First-principles data

According to r2SCAN meta-GGA, Th2FeSb2 (Pn-3m) has a formation energy of -0.67 eV/atom.
According to r2SCAN meta-GGA, KCaCl$_3$ (R3c) has a formation energy of -2.56 eV/atom. When KCaCl3 (orthorhombic, Pnma) is measured, the formation enthalpy is -1244.3 kJ/mol (298 K).
According to r2SCAN meta-GGA, pyrite-type SiN$_2$ has a formation energy of -0.63 eV/atom.
At the r2SCAN meta-GGA level, Zr$_6$Rh$_2$Ga (I4/mcm) (no spin) shows a formation energy of -0.56 eV/atom.
At the r2SCAN+rVV10 level, B$_7$O$_4$ (P-3m1) shows a formation energy of -1.40 eV/atom.
At the r2SCAN meta-GGA level, Rb$_2$ReF$_6$ (P-3m1) shows a formation energy of -2.78 eV/atom.
According to r2SCAN meta-GGA, MgNiBi (Pnma) has a formation energy of -0.10 eV/atom.
According to r2SCAN meta-GGA, Cs$_9$Ni$_8$O$_{17}$ (P1) has a formation energy of -1.27 eV/atom.
According to GGA-PBE, FeSnF$_6$ (R-3) has a formation energy of -2.26 eV/atom.
According to r2SCAN+U, CsCrO2 (Pna21, No. 33) has a formation energy of -1.83 eV/atom.
At the r2SCAN+U level, Ac$_2$MnPdO$_6$ (P2$_1$/c) shows a formation energy of -2.62 eV/atom.
At the r2SCAN meta-GGA level, Be$_{15}$B$_2$C$_7$ (R3m) shows a formation energy of -0.19 eV/atom.
According to r2SCAN meta-GGA, LuCo$_2$Be$_4$ (P4$_2$/mnm) has a formation energy of -0.06 eV/atom.
According to r2SCAN meta-GGA, LaRhAs (P6$_3$/mmc) has a formation energy of -1.26 eV/atom.
At the r2SCAN meta-GGA level, ThTiO4 (P21/c) shows a formation energy of -3.73 eV/atom.
At the HSE06 hybrid DFT level, TlLa$_2$Cl$_7$ (C2/m) shows a formation energy of -2.27 eV/atom.
According to GGA-PBE, cementite-type Pd$_3$Si has a formation energy of -0.61 eV/atom. Experimentally, Pd3Si (Pnma) has a formation enthalpy of -252.3 kJ/mol.
At the r2SCAN+rVV10 level, TlAgTe (P2$_1$3) shows a formation energy of -0.18 eV/atom. As measured, TlAgTe (Pnma) has a formation enthalpy of -62.8 kJ/mol, or -0.217 eV/atom (298 K, EMF).
At the r2SCAN+U level, Ca$_2$HfMoO$_6$ (P2$_1$/c) shows a formation energy of -3.18 eV/atom.
At the GGA-PBE level, Ba$_2$PbMnO$_6$ (Fm-3m) shows a formation energy of -1.89 eV/atom.
According to GGA-PBE, YFeCo2 (R-3m) has a formation energy of -0.17 eV/atom.
At the r2SCAN+rVV10 level, W$_7$Co$_4$B$_7$Te$_2$ (Cm) shows a formation energy of -0.18 eV/atom.
At the GGA-PBE level, Tb$_2$PdAl$_3$ (R-3m) shows a formation energy of -0.69 eV/atom.
At the BEEF-vdW level, MnSbO$_2$(OH) (Cc) shows a formation energy of -1.26 eV/atom.
According to r2SCAN+rVV10, MoTe$_2$ (P6$_3$/mmc) has a formation energy of -0.29 eV/atom. Experimentally, MoTe2 (P21/m) has a formation enthalpy of -84 kJ/mol, or -0.2902 eV/atom (powder, 298.15 K, quoted from O'Hare and Hope).
At the r2SCAN meta-GGA level, KFe$_2$N$_2$ (I4/mmm) shows a formation energy of -0.08 eV/atom.
At the r2SCAN+rVV10 level, Rb$_2$CrMnAs$_2$ (Pccm) shows a formation energy of -0.51 eV/atom.
At the r2SCAN+rVV10 level, Cs$_2$SrCaBi$_2$ (P-4m2) shows a formation energy of -0.91 eV/atom.
According to r2SCAN meta-GGA, tetragonal CrB (I41/amd) (no spin) has a formation energy of -0.42 eV/atom. Experimentally, CrB (Cmcm) has a formation enthalpy of -75.3 kJ/mol (298.15 K).
According to rev-vdW-DF2, Na2ZrS3 (C2/m) has a formation energy of -1.53 eV/atom.
According to r2SCAN+rVV10, CsZn4BiAs2 (P4/mmm, No. 123) has a formation energy of -0.26 eV/atom.
At the r2SCAN+rVV10 level, Li$_4$NBr (R-3m) shows a formation energy of -0.90 eV/atom.